AM05 gives AgBi3S5 (space group C2/m) a theoretical smallest direct gap of 0.526 eV. Experimentally, it has a band gap of 0.6 eV (polycrystal, 295 K, diffuse reflectance absorption edge). HSE06 predicts that BCU (space group #63) ((001) in-plane biaxial strain of +2.4%, no out-of-plane cell relaxation) has a density of states within about 0.2 eV of the Fermi level of 0.591 states/eV per atom, an energy relative to the unstrained cell of 25.66 meV/atom and a mean in-plane stress, positive in tension of 14.20 GPa. LDA predicts that CoPtSe4 (space group #12) has a theoretical band gap of 0.00 eV. PBEsol gives TeV (space group #63) (+1.2% axial strain in the [100] direction) a magnetic moment of 0.00 μB per atom. MACE-MPA-0 (machine-learned potential) predicts that BeHgCuS3 (space group Imm2) has a formation energy of -0.39 eV per atom. HSE06 predicts that BaLa2CaS5 (space group I4/mcm) has a theoretical smallest direct gap of 2.066 eV. WC predicts that Cr2Ta5 (space group #166) (-1.5% (0001) biaxial strain) has a density of states within about 0.2 eV of the Fermi level of 1.111 states/eV per atom. r2SCAN gives Cd5Zn2S6Se (space group R3m) an electron effective mass of 0.15 electron masses.